Simulation summary

compound; space group; case; theory; remark; E_vac − E_VBM [eV]; experimental value
ZrSiC2; P63mc; (10-10) surface, 11.4 Å film; PBEsol; -; 3.1; -
α-Ga2O3; R-3c; (0001) surface, 9.0 Å film; PBEsol; -; 6.9; -
MgTa₂O₆(001) surface; No. 136; 4.6 Å slab; PBEsol; -; 7.3; -
BN; No. 187; 2D slab, 1L nanosheet; LDA; -; 6.1; -
hexagonal ZnTe(112̄0) surface; No. 186; 10.7 Å slab; PBEsol; -; 5.3; ZnTe (F-43m): ionisation energy 5.79 eV
orthorhombic CsPbBr₃(010) surface; -; 6.8 Å slab; PBEsol; -; 5.9; CsPbBr3 (orthorhombic perovskite, Pnma): ionisation energy 6.53 eV (film, UPS with fitted band onset)
zinc blende ZnS(110) surface; -; 15.1 Å slab; optB88-vdW; -; 6.3; ionisation energy 7.5 eV ((110) face, photoemission)
KLaTi2O6; I-42m; (100) surface, 5.5 Å film; PBEsol; -; 5.1; -
anatase TiO2; I41/amd; (110) surface, 4.0 Å film; PBEsol+U; -; 5.9; TiO2 (anatase, I41/amd): ionisation energy 7.3 eV (valence band maximum relative to vacuum)
rock salt RbCl(001) surface; -; 6.5 Å slab; vdW-DF-cx; -; 5.8; -
rock-salt PbSe; Fm-3m; (110) surface, 13.2 Å film; RPBE; -; 4.6; -
TiGeO₄(010) surface; No. 65; 9.6 Å slab; HSE06; -; 8.5; -
Li₉Bi₂Sb(001) surface; No. 71; 21.0 Å slab; HSE06@PBE; -; 4.2; -
LiInAsCl(112̄0) surface; No. 160; 4.2 Å slab; revPBE; -; 5.1; -
vacancy-ordered double perovskite Rb₂TiCl₆(111) surface; -; 22.8 Å slab; PBEsol; -; 6.6; -
ordered CrI₁.₅Br₁.₅; -; 2D slab; MS2; doubtful; 6.6; -
Ga₅PAs₂Sb₂(112̄0) surface; No. 160; 8.2 Å slab; PW91; -; 4.8; -
CdCl₂; No. 115; 2D slab, 3 monolayers; PBE+D3(BJ); -; 7.8; -
zinc blende GaAs(110) surface; -; 18.3 Å slab; HSE06@PBE; -; 5.2; ionisation energy 5.5 eV (zinc blende, single crystal, (110) face, cleaved in UHV)
ordered Ga₀.₅Al₀.₅P(112̄0) surface; No. 160; 5.8 Å slab; PBE; -; 5.6; -
In₄AlP₄Sb(010) surface; No. 8; 8.4 Å slab; PBEsol; -; 5.1; -
LaSO(110) surface; No. 64; 8.0 Å slab; HSE06@PBE; -; 4.2; -
2H-WTe₂; -; 2D slab, 1L nanosheet; HSE06@PBE; -; 4.8; -
rock-salt AgCl; Fm-3m; (001) surface, 22.2 Å film; PBEsol; -; 5.5; AgCl (Fm-3m): ionisation energy 6 eV (photoemission threshold)
HfO₂; -; (100) surface slab, ~10 Å thick, outermost O replaced by S; PBEsol; -; 6.6; -
InI; No. 63; 2D slab, 3 monolayers; LDA; -; 4.9; -
monoclinic In₂Ge₂O₇(110) surface; -; 5.3 Å slab; LDA; -; 7.5; -
zinc blende Si₀.₅Ge₀.₅(110) surface; -; 5.9 Å slab, dangling bonds saturated with H; PW91; -; 4.8; -
Ge₂BiSbTe₅(010) surface; No. 8; 6.1 Å slab; PBEsol; -; 4.5; -
4H-SnS₂; -; 2D slab, 1L nanosheet; LDA; -; 6.9; SnS2 (P-3m1): ionisation energy 6.44 eV (single crystal, 300 K, slight surface contamination, possible band bending, XPS)
SnSi5; I-4m2; (100) surface, 5.9 Å film, hydrogen-capped; PBEsol; -; 4.5; -
M'-YTaO4; P2/c; (010) surface, 16.3 Å film; HSE06@PBE; -; 8.8; -